According to PET-MAD-S 1.6 (machine-learned potential), Mg$_{3}$SSe$_{2}$ [Imm2] has a G$_{H}$ of 18.53 GPa, a modulus of elasticity (Hill average) of 49.51 GPa, a Poisson's ratio (Voigt–Reuss–Hill average) of 0.336, a polycrystalline P-wave velocity of 5.089 km/s, a transverse acoustic velocity v$_{T}$ in polycrystalline form of 2.528 km/s and a Debye temperature (elastic) of 288.5 K. According to PET-OMat-S (machine-learned potential), ordered Sn$_{0.5}$Ge$_{0.5}$ [P6$_{3}$/mmc] has a G$_{H}$ of 11.23 GPa, a modulus of elasticity (Hill average) of 31.11 GPa and an energy relative to the C2/m phase of 51.60 meV/atom. According to PET-OMAD-S (machine-learned potential), ordered In$_{0.5}$Sc$_{0.5}$N [P3m1] has a G$_{H}$ of 46.85 GPa, a modulus of elasticity (Hill average) of 126.4 GPa, a single-crystal elastic constant C11 of 219.1 GPa, a single-crystal elastic constant C12 of 120.9 GPa, a single-crystal elastic constant C13 of 101.5 GPa and a single-crystal elastic constant C33 of 180.6 GPa. According to MACE-MPA-0 (machine-learned potential), ordered W$_{0.25}$Mo$_{0.75}$N [P$\bar{6}$m2] has a G$_{H}$ of 218.2 GPa, a modulus of elasticity (Hill average) of 561.5 GPa, an ω$_{max}$(Γ) of the simulation cell of 618.1 cm⁻¹ and an energy relative to the ordered P$\bar{3}$m1 structure of 0.511 meV/atom. At the DFT (PBE) level, TiGeO$_{4}$ [Cmmm] shows a G$_{H}$ of 114.5 GPa and a modulus of elasticity (Hill average) of 288.6 GPa. At the PET-MAD-S 1.6 (machine-learned potential) level, niobium arsenide (NbAs) [I4$_{1}$md] shows a G$_{H}$ of 85.87 GPa, a modulus of elasticity (Hill average) of 217.4 GPa, a single-crystal elastic constant C11 of 257.3 GPa, a single-crystal elastic constant C12 of 134.4 GPa, a single-crystal elastic constant C13 of 107.5 GPa and a single-crystal elastic constant C33 of 198.2 GPa. At the DFT (PBE) level, mercury aluminum selenide (HgAl$_{2}$Se$_{4}$) [Fd$\bar{3}$m] shows a G$_{H}$ of 24.57 GPa, a modulus of elasticity (Hill average) of 65.11 GPa, a single-crystal elastic constant C11 of 77.21 GPa, a single-crystal elastic constant C12 of 54.46 GPa and a single-crystal elastic constant C44 of 40.88 GPa. According to MACE-MPA-0+D3(BJ) (machine-learned potential), ordered In$_{0.5}$Ga$_{0.5}$Te [P$\bar{6}$m2] has a G$_{H}$ of 14.90 GPa, a modulus of elasticity (Hill average) of 37.49 GPa, a single-crystal elastic constant C11 of 57.03 GPa, a single-crystal elastic constant C12 of 24.17 GPa, a single-crystal elastic constant C13 of 12.00 GPa and a single-crystal elastic constant C33 of 34.18 GPa. According to DFT (PBEsol), antifluorite Rb$_{2}$S [Fm$\bar{3}$m] has a G$_{H}$ of 8.03 GPa, a modulus of elasticity (Hill average) of 20.92 GPa, a single-crystal elastic constant C11 of 31.35 GPa, a single-crystal elastic constant C12 of 10.80 GPa and a single-crystal elastic constant C44 of 6.81 GPa. According to DFT (PBE), barium calcium cadmium antimonide (BaCaCd$_{4}$Sb$_{4}$) [P2/m] has a G$_{H}$ of 17.57 GPa and a modulus of elasticity (Hill average) of 45.53 GPa. At the LAK level, cubic HfO2 [Fm-3m] shows a G$_{H}$ of 119.3 GPa, a modulus of elasticity (Hill average) of 311.5 GPa, a single-crystal elastic constant C11 of 604.9 GPa, a single-crystal elastic constant C12 of 97.99 GPa and a single-crystal elastic constant C44 of 68.16 GPa. In experiments on HfO2 (P21/c), the shear modulus is 109.2 GPa (powder, sonic resonance at room temperature). In experiments on HfO2 (monoclinic, P21/c), the Young's modulus is 240 GPa (298 K). According to PET-MAD-S 1.6 (machine-learned potential), MgGeN2 [R3m] has a G$_{H}$ of 82.12 GPa, a modulus of elasticity (Hill average) of 205.3 GPa, a single-crystal elastic constant C11 of 273.8 GPa, a single-crystal elastic constant C12 of 85.19 GPa, a single-crystal elastic constant C13 of 47.22 GPa and a single-crystal elastic constant C33 of 323.9 GPa. At the optB88-vdW level, YB6 [Pm-3m] (remark: doubtful) shows a G$_{H}$ of 79.27 GPa, a single-crystal elastic constant C44 of 35.14 GPa, a Poisson's ratio (Voigt–Reuss–Hill average) of 0.300, a polycrystalline P-wave velocity of 8.631 km/s, a transverse acoustic velocity v$_{T}$ in polycrystalline form of 4.612 km/s and a Debye temperature (elastic) of 717.0 K. Experimentally, it has a Debye temperature of 706 K (CaB6-type cubic, single crystal, calorimetric, low-temperature specific heat). At the r2SCAN+rVV10 level, wurtzite BP [P63mc] shows a G$_{H}$ of 176.0 GPa, a modulus of elasticity (Hill average) of 394.0 GPa, an energy relative to the P$\bar{6}$m2 phase of -410.0 meV/atom, a Poisson's ratio (Voigt–Reuss–Hill average) of 0.119 and a Vickers hardness predicted by an empirical model of 26.58 GPa. As measured, BP (F-43m) has a shear modulus of 136 GPa, a Young's modulus of 362 GPa (polycrystal, nanoindentation) and a Poisson's ratio of 0.19. As measured, BP (cubic, F-43m) has a Knoop hardness of 3200 kgf/mm², or 31.38 GPa (298 K). At the PBEsol+U level, silver copper selenide (AgCuSe) [Cmcm] shows a G$_{H}$ of 14.43 GPa, a modulus of elasticity (Hill average) of 38.98 GPa, a Poisson's ratio (Voigt–Reuss–Hill average) of 0.351, a polycrystalline P-wave velocity of 2.945 km/s, a transverse acoustic velocity v$_{T}$ in polycrystalline form of 1.412 km/s and a Debye temperature (elastic) of 176.7 K. According to MACE-MPA-0 (machine-learned potential), SnTi$_{2}$GeO$_{8}$ [Cmm2] has a G$_{H}$ of 99.94 GPa, a modulus of elasticity (Hill average) of 255.0 GPa, a Poisson's ratio (Voigt–Reuss–Hill average) of 0.276, a polycrystalline P-wave velocity of 7.824 km/s, a transverse acoustic velocity v$_{T}$ in polycrystalline form of 4.353 km/s and a Debye temperature (elastic) of 651.1 K. At the SevenNet-l3i5 (machine-learned potential) level, Fe2MnNi [P2/m] shows a G$_{H}$ of 75.87 GPa, a modulus of elasticity (Hill average) of 210.0 GPa, a Poisson's ratio (Voigt–Reuss–Hill average) of 0.384, a polycrystalline P-wave velocity of 6.952 km/s, a transverse acoustic velocity v$_{T}$ in polycrystalline form of 3.018 km/s and a Debye temperature (elastic) of 453.2 K. At the MACE-MPA-0 (machine-learned potential) level, gadolinium gallium germanide (GdGaGe) [P$\bar{6}$m2] shows a G$_{H}$ of 45.69 GPa, a modulus of elasticity (Hill average) of 114.3 GPa, a single-crystal elastic constant C11 of 124.0 GPa, a single-crystal elastic constant C12 of 56.84 GPa, a single-crystal elastic constant C13 of 48.80 GPa and a single-crystal elastic constant C33 of 130.5 GPa. According to Stillinger-Weber (force field), cadmium mercury zinc telluride (CdHgZnTe$_{3}$) [Imm2] has a G$_{H}$ of 17.78 GPa and a modulus of elasticity (Hill average) of 47.22 GPa. At the DFT (PBEsol) level, triclinic Ag2H6SeSO10 [P1] shows a G$_{H}$ of 8.16 GPa, a modulus of elasticity (Hill average) of 22.53 GPa, a Poisson's ratio (Voigt–Reuss–Hill average) of 0.381, a polycrystalline P-wave velocity of 3.451 km/s, a transverse acoustic velocity v$_{T}$ in polycrystalline form of 1.515 km/s and a Debye temperature (elastic) of 225.5 K. According to AM05, 2H-InAs (remark: doubtful) has a G$_{H}$ of 26.14 GPa, a modulus of elasticity (Hill average) of 67.42 GPa, a single-crystal elastic constant C11 of 91.30 GPa, a single-crystal elastic constant C12 of 39.60 GPa, a single-crystal elastic constant C13 of 28.28 GPa and a single-crystal elastic constant C33 of 105.6 GPa. Experiment gives InAs (F-43m) a shear modulus of 29.5 GPa (isotropic average of measured elastic constants) and a Young's modulus of 74 GPa. At the PET-OMat-S (machine-learned potential) level, Mn$_{2}$Ag$_{2}$AsSb [P4mm] shows a G$_{H}$ of 13.06 GPa, a modulus of elasticity (Hill average) of 36.85 GPa, a single-crystal elastic constant C11 of 83.78 GPa, a single-crystal elastic constant C12 of 57.06 GPa, a single-crystal elastic constant C13 of 61.02 GPa and a single-crystal elastic constant C33 of 92.40 GPa. According to PET-OMAD-S (machine-learned potential), HfLiGa [P-6m2] has a G$_{H}$ of 50.10 GPa, a modulus of elasticity (Hill average) of 125.0 GPa, a single-crystal elastic constant C11 of 155.5 GPa, a single-crystal elastic constant C12 of 23.01 GPa, a single-crystal elastic constant C13 of 64.32 GPa and a single-crystal elastic constant C33 of 131.2 GPa. According to Stillinger-Weber (force field), Zn$_{2}$HgSeTe$_{2}$ [P3m1] has a G$_{H}$ of 20.42 GPa, a modulus of elasticity (Hill average) of 54.25 GPa, a single-crystal elastic constant C11 of 79.54 GPa, a single-crystal elastic constant C12 of 38.53 GPa, a single-crystal elastic constant C13 of 37.47 GPa and a single-crystal elastic constant C33 of 87.81 GPa.